Computed values

hexagonal HfRhAs (P6₃mc) by r²SCAN -> mass per unit volume 10.91 g/cc, energy above the convex hull of competing phases 57 meV per atom, cohesive energy 5.91 eV atom⁻¹, D(EF) 0.01 per eV per atom
Ca2PaN3 (Cmcm) by r²SCAN -> shear elastic modulus 26 GPa, Young modulus 70 GPa
rhombohedral thallic sulfide (R3̄m) by r2SCAN+rVV10 -> computed VBM–CBM gap 0.0 eV
RbCuMo2O8 (P-3) by r²SCAN -> mass per unit volume 4.06 g/cc, energy above the convex hull of competing phases 48 meV per atom, cohesive energy 5.03 eV atom⁻¹
monoclinic BaPbO₂(112̄) slab (C2/c) by r²SCAN (remark: on (11−2), nearest to Ba and O) -> r2SCAN activation energy for H₂ dissociation from the gas phase 0.43 eV, r²SCAN barrier height ΔE‡ for dissociating adsorbed H₂ 0.50 eV, r²SCAN transition state energy for dissociative chemisorption of H₂ 0.43 eV
trigonal Zn₂AuScO₄ (P3̄m1) by r²SCAN -> mass per unit volume 7.09 g/cc, energy above the convex hull of competing phases 13 meV per atom, cohesive energy 4.75 eV atom⁻¹
orthorhombic cadmium(II) telluride (Pnnm) by r2SCAN+rVV10 -> enthalpy of formation -0.5 eV atom⁻¹ [lab value: CdTe (F-43m): formation enthalpy -92.5 kJ/mol, or -0.479 eV/atom (single crystal, 298 K)]
SrCa2SnTe4 (Pmm2) by r²SCAN -> shear elastic modulus 23 GPa, Young modulus 57 GPa
tetragonal Ba₄RuO₆ (I4/mmm) by r²SCAN -> enthalpy of formation -2.5 eV atom⁻¹
tetragonal scheelite bismuth orthovanadate(114) slab by r2SCAN+rVV10 -> specific surface energy 0.7 J m-2
orthorhombic GeAs₂O₅ (Pbcn) by r²SCAN -> incompressibility 101 GPa
CdGeO3 ilmenite (R-3) by HSE (remark: or more) -> smallest HSE06-calculated vertical energy difference between the electron band and the next band near the CB edge 3 eV
cubic Dy₃SbO₆ (I2₁3) by HSE (remark: 4f levels left out) -> computed VBM–CBM gap 3.5 eV
monoclinic Cu₂₁W₁₁Se₄S₄₀ (C2) by r²SCAN (remark: the magnetic order is undecided) -> net magnetic moment μ 0.0 μB/atom
rhombohedral ScTi₂Mo₂Tc₂(011̄8) slab (R3̄m) by r²SCAN -> E_vac − EF 3.5 eV
monoclinic LuHfTaN₄ (P2₁/c) by TASK -> computed offset of the lowest direct gap above the band gap from the TASK meta-GGA 0.34 eV
triclinic Ba₈Bi₄Rh₃IrO₂₀ (P1) by HSE -> computed minimum direct band gap 1.24 eV, bandgap calculated with spin–orbit coupling (SOC) 0.83 eV
tetragonal KSrRu₃As₃ (P4/nmm) by r2SCAN+rVV10 -> shear elastic modulus 31 GPa, Young modulus 76 GPa
hexagonal Li₂TaNbO₄ (P6̄m2) by r²SCAN -> V/N 9 Å³ per atom
tetragonal TiAg₂Au(103) slab (P4/nmm) by r²SCAN -> E_vac − EF 4.0 eV
rhombohedral Ba₄La₂Ti₃Nb₂O₁₈ (R3̄m) by HSE -> computed VBM–CBM gap 3.9 eV
hexagonal Dy₃Os₄Zn₅Al₇ (P6₃/mmc) by r²SCAN -> shear elastic modulus 52 GPa, Young modulus 137 GPa
tetragonal Mg₅Rh₄Hg₂(001) slab (P4/mmm), same facet, different termination by r²SCAN -> specific surface energy 0.4 J m-2
monoclinic CuMg₁₄BS₁₆ (Cm) by r2SCANh -> computed VBM–CBM gap 3.0 eV
Fe2CoSn3 (Cmmm) by r²SCAN -> enthalpy of formation 0.1 eV atom⁻¹
rhombohedral Ca₂LaTaO₆ (R3) by r²SCAN -> V/N 14 Å³ per atom
rhombohedral InGaN₂ (R3m) by HSE -> computed VBM–CBM gap 1.3 eV [lab value: In0.5Ga0.5N (alloy, wurtzite, P63mc): band gap 1.75 eV (film, 295 K, optical absorption)]
tetragonal CsLi₂Pt₆In₉ (P4/nmm) by r²SCAN -> net magnetic moment μ 0.0 μB/atom
monoclinic Tl₂Ta₄O₁₁ (C2/c) by HSE -> computed VBM–CBM gap 3.2 eV
hexagonal Ta₇Nb₁₂N₂₀(0001) slab (P6̄m2) by r²SCAN -> specific surface energy 1.1 J m-2
rhombohedral Li₂Zr₃N₄ (R3m) by r²SCAN -> mass per unit volume 5.73 g/cc, energy above the convex hull of competing phases 26 meV per atom, cohesive energy 5.95 eV atom⁻¹, D(EF) 0.07 per eV per atom
monoclinic Sm₂RuSi (P2₁/m) by a learned potential, on a structure that the potential relaxed and DFT didn't -> volume after relaxation with a machine-learning interatomic potential instead of DFT 22.36 Å³ per atom, formation energy from a machine-learning potential on its own relaxed structure without DFT relaxation -0.488 eV atom⁻¹, machine-learned force field energy above the hull of competing phases (MLFF-optimised geometry, not optimised by DFT) 136 meV per atom